First-principles data

compound  symmetry  case  functional  volume per atom [Å3/atom]  experimental value
Cd$_{2}$HgZnS$_{4}$  P3m1  ordered P3m1 structure with 30% unlike-atom pairs  PBEsol  23.5  -
Zn$_{2}$SnGeO$_{6}$  R3  -  PBEsol  10.4  -
MoW$_{5}$  Cmmm  -  PBE  16.1  -
GaAlO$_{3}$  R32  ordered R32 structure with 71% unlike-atom pairs  MACE-MPA-0+D3(BJ) (machine-learned potential)  9.2  -
Li$_{2}$AuSb  F$\bar{4}$3m  uniaxial strain ε = +0.8% along [111]  MACE-MPA-0 (machine-learned potential)  18.0  unstrained Li2AuSb (F-43m): volume = 16.71 Å³/atom (diffraction)
Ba$_{4}$P$_{2}$FCl  C2/m  +1% (010) biaxial strain  PET-MAD-S 1.6 (machine-learned potential)  33.3  -
L10 NiPt  P4/mmm  spins alternating (001) planes  PBEsol  12.7  -
SbTiNbO$_{6}$  P$\bar{1}$  -0.5% (001) biaxial strain  r²SCAN  12.2  -
Hf$_{3}$CrN$_{4}$  Pm$\bar{3}$m  -  PBE  11.3  -
AgAu$_{2}$  Cmmm  -  TPSS  17.8  -
ZrMoPt$_{4}$Si$_{6}$  Pm  uniaxial strain ε = -1.5% along [001]  PET-OMat-S (machine-learned potential)  15.6  -
Li4AuInSn2  R-3m  -  PBE+D3(BJ)  17.2  -
KO4Cl  F-43m  at 3 GPa  PBEsol  15.5  KO4Cl (F-43m) at ambient pressure: volume = 17.37 Å³/atom (diffraction)
PtPd$_{2}$NiSi$_{4}$  Pm  6 GPa  PBEsol  13.6  -
VNI  Cmmm  6 GPa  PBE  16.4  -
ZnF$_{2}$  Pbcn  -  PBEsol  11.4  ZnF2 (P42/mnm): volume = 11.56 Å³/atom (293 K, diffraction)
Pb$_{5}$Zr$_{3}$Ti$_{2}$O$_{15}$  Cm  uniaxial strain ε = -1% along [100]  PBEsol  13.6  -
kesterite Cu$_{2}$ZnSnSe$_{4}$  -  0.5 GPa  PBE  23.8  Cu2ZnSnSe4 (I-42m) at ambient pressure: volume = 22.93 Å³/atom (diffraction)
CoCu  P4/mmm  -  MEAM (force field)  11.6  -
GeSi$_{2}$C$_{2}$Sn  Imm2  -  PBEsol  14.8  -
η-AuSn$_{4}$  Ccce  -  PBE  26.7  AuSn4 (Aea2): volume = 24.84 Å³/atom (diffraction)
B$_{2}$CoNi  P4/mmm  -  PBE  7.8  -
Al$_{3}$NSb$_{2}$  P3m1  -3.6% (0001) biaxial strain  PBE  21.9  -
AlIn2Ga3N6  Cm  +1.5% uniaxial strain along [100]  GFN1-xTB (tight binding)  14.2  -
BaCaTi$_{2}$O$_{6}$  P4mm  -  MACE-MPA-0 (machine-learned potential)  12.9  -
CuVSSe  Pmm2  -0.5% biaxial strain in the (001) plane  PBEsol  19.5  -
SnWSe4  P2/m  at 3 GPa  rev-vdW-DF2  22.4  -
SnSi11  C222  -  PBEsol  16.0  -
chalcopyrite AgAlTe$_{2}$  -  -  MACE-MPA-0 (machine-learned potential)  31.7  volume = 29.31 Å³/atom (diffraction)
YScSb$_{4}$  Amm2  -  PET-OMat-S (machine-learned potential)  26.0  -
HfMoSe4  P-3m1  -  PBE+D3(BJ)  21.8  -
InNbC$_{2}$  P3m1  ordered P3m1 structure with 25% unlike-atom pairs  PBEsol  14.9  -